Simulation summary

When Y2Co12P7 (yttrium cobalt phosphide) [P-6, hexagonal] is calculated with r2SCAN meta-GGA, the net magnetization is 0.44 μ_B/atom. When it is measured, the saturation moment per atom is 0.1762 μB (powder, 1.4 K, pulsed-field magnetisation up to 56 T).
We ran r2SCAN meta-GGA on Mg5Ag4Au [P4/mmm] and found that its formation enthalpy is -0.29 eV per atom.
We ran r2SCAN meta-GGA on Ba3IrC4 (barium iridium carbide) [C2/m, monoclinic] and found that its DOS(E_F) is 0.35 per eV per atom.
We ran r²SCAN shifted to the HSE06 gap on ScSnNbO6 (scandium tin niobium oxide) [P42nm, tetragonal] and found that its photon energy hν at the 1 per micron onset of direct absorption is 4.51 eV, its theoretical energy difference ΔE (absorption onset minus band gap) is 0.76 eV, its photon energy hν at the 10 per micron onset of direct absorption is 5.15 eV, its α at 589 nm (direct transitions only) is 0.00 per μm and its ideal solar conversion efficiency of a 0.5 micron thick PV cell without phonon-assisted absorption is 0.0 %.
We ran r2SCAN meta-GGA on VCoAs (vanadium cobalt arsenide) [F-43m, cubic] and found that its V 3d PDOS per atom integrated over occupied states is 3.9, its barycentre of the filled part of the V 3d band referenced to the Fermi energy is -2.50 eV, its Co 3d PDOS per atom integrated over occupied states is 7.9, its barycentre of the filled part of the Co 3d band referenced to the Fermi energy is -2.88 eV, its As 4s PDOS per atom integrated over occupied states is 1.6 and its barycentre of the filled part of the As 4s band referenced to the Fermi energy is -12.80 eV.
When Ca5As4 [Cmce] is calculated with r²SCAN+rVV10, the As–As nearest-neighbor distance is 2.51 Å and the Ca–As nearest-neighbor distance is 2.94 Å.
When intermetallic Ca2Mg3Au2 [C2/m, monoclinic] is calculated with r2SCAN meta-GGA, the shear modulus of elasticity is 24.2 GPa, the Young's modulus E is 62.4 GPa, the ν is 0.29, the ρ is 5.46 g/cc, the bulk modulus is 48.4 GPa and the A^U is 0.75.
When intermetallic Sc2Mg [Cmcm, orthorhombic] is calculated with r2SCAN meta-GGA, the electric field gradient (EFG) V_zz at magnesium nuclei is 0.06 ×10²¹ V/m², the Mg quadrupolar asymmetry parameter η_Q is 0.35, the magnitude of the Mg quadrupole coupling constant is 0.312 MHz and the highest Mg NQR frequency is 0.091 MHz.